optB88-vdW predicts that ordered Sn0.2Si0.8C (P3m1, trigonal) has a calculated lowest direct band-gap energy E_dir of 2.416 eV.
vdW-DF-cx predicts that LaGaSc2O6 (lanthanum gallium scandium oxide) (R3, rhombohedral) has a hole effective mass (harmonic mean over directions) of 1.808 m_e.
LDA gives Fe2SiO4 (Fmm2, orthorhombic) an E_f of -1.85 eV atom⁻¹. Experiment gives Fe2SiO4 (orthorhombic, Pnma) a formation enthalpy of -1480 kJ/mol.
revTPSS gives ordered ZrGe0.5Si0.5O4 (Imm2, orthorhombic) an electron effective mass of 0.44 m_e.
PBE predicts that rocksalt MnTe (fixed CrTe cell) has an avg. NN distance r_NN of 2.861 Å and a mean distance d_avg of the 6 nearest atoms from the Mn site of 2.861 Å.
SevenNet-0 (machine-learned potential) gives Fe (I4/mmm) (+1.12% shear strain between [110] and [001]) (remark: doubtful) an E_strained − E_unstrained of 0.590 meV/atom and a shear component of the stress tensor of 1.574 GPa.
PBE predicts that Li2AgAl3O6 (lithium silver aluminum oxide) (C2/m, monoclinic) ((001) biaxial strain, ε = -1.6%) has a cell volume per atom of 9.3 Å³ per atom.
MACE-MPA-0 (machine-learned potential) predicts that HfGeO4 (Pmmn, orthorhombic) (remark: doubtful: it relaxed to a cell whose proportions differ from the given one's by over 8%) has a cell volume per atom of 11.2 Å³ per atom. When HfGeO4 (I41/a) is measured, the volume is 10.34 Å³/atom (diffraction).
HSE06 gives cubic perovskite BaPaO3 a max. atomic spin moment m_s of 0.952 μB.
PBEsol gives ZrSiO4 (P2) an E_f of -3.05 eV atom⁻¹. Measurements on ZrSiO4 (zircon, I41/amd) find a formation enthalpy of -2033.4 kJ/mol.
GW (G0W0@PBE) predicts that YGaN2 (yttrium gallium nitride) (Pmc21, orthorhombic) has a calculated lowest direct band-gap energy E_dir of 1.914 eV.
LDA gives TiSiO4 (Cmmm, orthorhombic) ((001) biaxial strain, ε = +1.5%) (remark: without LO-TO splitting) a highest-frequency Γ mode without LO–TO splitting of 838 cm^-1.